Computed values

We ran hybrid DFT (HSE06) on In5P2AsSb2 (Imm2) and found that its calculated electronic band gap is 0.21 eV.
We ran DFT-PBEsol on MoPt₂Cu (P4/mmm) and found that its density of electronic states g(E) within roughly 0.4 eV on either side of the Fermi level is 0.585 states/eV per atom.
We ran DFT-PBEsol on the (1 0 0) surface of Mg₂Cd₃Te₅ (C2) (20.4 Å thin film) and found that its IP is 5.28 eV.
When a V(Cl)⁰ center in KTlCl₂ (P4/mmm) (32-atom host supercell, chemical potentials taken from the elemental phases) is calculated with SCAN+rVV10 (remark: doubtful: it includes the strain energy of another functional's geometry), the E_form is 4.11 eV.
We ran DFT-PBEsol on the (10-10) surface of ScMnGe (P-62m) (16.9 Å film) and found that its surface energy γ is 2.06 J m⁻².
When the (101̄0) surface of PtAgBi₂ (P3̄m1) (7.7 Å thin film) is calculated with BLYP, the density of electronic states g(E) within roughly 0.2 eV on either side of the Fermi level is 0.452 states/eV per atom.
When a Tl(Hg) center in Hg₃AsS₄Br (P6₃mc) (site fraction 1/12) is calculated with DFT-PBEsol, the calculated max. energy gap near EF is 0.558 eV and the calculated highest occupied to lowest unoccupied eigenvalue gap is 0.000 eV. In experiments on Hg3AsS4Br (P63mc), the optical gap is 2.43 eV (taken as an indirect gap, at room temperature, from a Tauc plot of absorption, on a single crystal).
When the (110) surface of Ru2PtNiAl4 (P4mm) (10.6 Å film) is calculated with DFT (r2SCAN), the density of electronic states g(E) within roughly 0.2 eV on either side of the Fermi level is 0.482 states/eV per atom.
When the (010) surface of WMoGeSi3 (Cmcm) (7.9 Å film) is calculated with DFT (r2SCAN), the density of electronic states g(E) within roughly 0.2 eV on either side of the Fermi level is 0.395 states/eV per atom.
When the (112̄0) surface of Mn₃Fe₂Co₂ (R3m) (3.6 Å thin film) is calculated with MACE-MPA-0 (machine-learned potential), the surface energy γ is 2.40 J m⁻².
When a Co(Ti) center in TiGaF₆ (R3̄) (site fraction 1/4) is calculated with DFT (LDA), the density of electronic states g(E) within roughly 0.4 eV on either side of the Fermi level is 0.535 states/eV per atom, the spin polarisation in the vicinity of the Fermi level is 36.33 %, the total spin magnetic moment of the cell is 4.806 μB and the maximum local spin moment is 2.573 μB.
We ran HISS+SOC on a sheet of WReS4 (remark: doubtful) and found that its calculated max. energy gap near EF is 0.750 eV.